Calculations on Bi2NiMnO6 in P21/c with r²SCAN+U yield a largest atomic moment of 2.73 μB, a magnetisation of 0.50 T and a lead of parallel spins over the best other order of 18 meV per magnetic atom. When Bi2NiMnO6 (monoclinic rock-salt ordered double perovskite, C2) is measured, the saturation moment per atom is 0.41 μB (ceramic, 5 K, SQUID magnetometry). With DFT (r2SCAN), we obtain for TiMnBi2O6 in R3, #146 a largest atomic moment of 4.04 μB, a magnetisation of 0.00 T and a lead of parallel spins over the best other order of -3 meV per magnetic atom.